With r²SCAN, we obtain for HfSi in Cmcm a current spin polarization P (majority minus minority) of 0.0 %.

With r²SCAN, we obtain for La3Pb in Pm-3m an atomic volume of 32.9 Å^3/atom.

Calculations on La2Cu2I in P6_3/mmc with r2SCAN+rVV10 yield a magnetic moment per atom of 0.00 Bohr magnetons per atom.

With HSE, we obtain for NaLiCu2Te2 in P21/m a calculated VBM–CBM gap of 1.87 eV.

Calculations on NaNiAs in P4/nmm with r2SCAN, from the Fermi surface yield an average Drude plasma frequency of 4.48 eV.

With r²SCAN, we obtain for RbGeBr3 in Pna21 a clamped-ion permittivity ε∞ computed with the r2SCAN functional of 4.06.

With GGA-PBEsol, we obtain for AuAsTe4 in P2/m a heat of formation of -0.03 eV/atom.

Calculations on Cu2ICl in I-42d with r2SCAN+rVV10 yield an atomic volume of 22.6 Å^3/atom.

Calculations on BaPb in Cmcm with GGA-PBEsol yield an electron-phonon-coupling-weighted log-average phonon energy of 6.6 meV and a product λ⟨ω²⟩ of EPC constant and mean square phonon frequency of 14 meV².

With r2SCAN, of the electrons alone, at long wavelengths, we obtain for RbNaSiO3 in Pna2_1 a n of 1.596 and a Δn of 0.013.

With r²SCAN, we obtain for CeRhSb in P63mc a maximum on-site magnetic moment of 0.69 Bohr magnetons, a magnetic polarization J of 0.00 T, a magnitude of the spin polarisation P at the Fermi energy of 0.0 % and a ferromagnetic stabilization energy relative to the lowest competing magnetic order of -7.3 meV per magnetic atom.

With r²SCAN, we obtain for ZrCuSiP in P4/nmm a r2SCAN plasma frequency of 3.28 eV, a ρ(300 K) for 8 nm × 8 nm wire from r2SCAN of 49.0 micro-ohm cm, a ρph(77 K) from Ziman's formula with r2SCAN of 1.21 micro-ohm cm, a phonon-limited (1/ρ)(dρ/dT) at room temperature from r2SCAN of 0.418 % per K, a Drude mean free time of electrons at room temperature from the r2SCAN functional of 28.8 fs and a maximum-to-minimum directional resistivity ratio of 2.81.

Calculations on La2YS4 in I-42d with r²SCAN yield a mass density of 5.14 g/cc, an E_hull (compound itself excluded from the hull) of 96 meV/atom, a cohesive energy per atom of 5.79 eV/atom and a DOS(EF) of 0.84 per eV per atom.

Calculations on KAu(SeH)2 in C2 with r2SCAN+rVV10 yield a mass density of 4.69 g/cc and a cohesive energy per atom of 2.86 eV/atom.

Calculations on PbFCl-type PbIF with r2SCAN, of the electrons alone yield a Δn of 0.373 and a n of 2.340.

With r2SCAN+rVV10, we obtain for CuGa2Te3I in Cm an atomic volume of 30.3 Å^3/atom.

Calculations on CsBa2Nb3O10 in P4/mmm with DD-r2SCANH with spin-orbit coupling yield a lowest direct band-to-band transition energy minus band gap in DD-r2SCANH of 0.38 eV.

With Boltzmann equation in PET-MAD (on a structure that the potential relaxed and DFT didn't), we obtain for La2PtO2 in P-3m1 (temperature: 300) a Λ at κ_cum/κL = 0.5 (MLP-based phonon BTE, 300 K) of 31.0 nm.

Calculations on NaAlSiS4 in I-4 with r²SCAN yield a high-frequency dielectric constant ε∞ of 3.95, a minimum optical phonon frequency at q = 0 of 90 cm^-1 and a highest zone-centre vibrational frequency including the LO shift of 578 cm^-1.

Calculations on TlSr2BiS4 in Cmmm with r2SCAN+rVV10 yield an electron DOS mass of 0.26 m_0, an effective electron mass mn* in the direction of lowest mass of 0.14 m_0, a largest principal value of the conduction-band effective mass tensor of 0.96 m_0, an energy of the next band above the CBM at the same k-point, relative to the CBM of 0.67 eV, a hole DOS mass of 0.19 m_0 and a mh* along the lightest direction of 0.16 m_0.

With r²SCAN, we obtain for Y3ZrH12 in Imm2 an atomic volume of 9.0 Å^3/atom.

With r²SCAN, we obtain for CsRu2B2 in I4/mmm a heat of formation of -0.04 eV/atom.

With rev-vdW-DF2, we obtain for FeOCl-type TiNI an atomic volume of 20.8 Å^3/atom. Experiment gives TiNI (Pmmn) a volume of 20.68 Å³/atom (diffraction).

Calculations on CuAl2AsSe2 in I-4m2 with r2SCAN's bands with HSE06's correction to the gap (with spin-orbit coupling) yield a calculated electronic band gap Eg with SOC included of 1.79 eV.

Calculations on Mn2IrPt in P4/mmm with GGA-PBE yield an atomic volume of 14.0 Å^3/atom.

Calculations on ThCl in P4/nmm with r²SCAN yield a heat of formation of -1.31 eV/atom.

Calculations on Cs2AuSn2 in C2/c with r²SCAN yield a heat of formation of -0.37 eV/atom.

With HSE, we obtain for VSbO4 in Cc a calculated VBM–CBM gap of 2.33 eV.

With r²SCAN, we obtain for CuTaO3 in R-3c (element: O) an average O 1s screening shift of 1.04 eV.

With r²SCAN, we obtain for Li2AuIn2 in I4_1/amd an electron-phonon resistivity at room temperature along the direction of highest conductivity of 14.04 micro-ohm cm.

With r2SCAN+rVV10, we obtain for Cs2PbBi2Te5 in R3m a magnetic moment per atom of 0.00 Bohr magnetons per atom.

With r²SCAN, we obtain for NaAuSn in Pnma a volumetric elastic modulus of 51 GPa, a G-modulus of 19 GPa and a Young's modulus of elasticity of 50 GPa.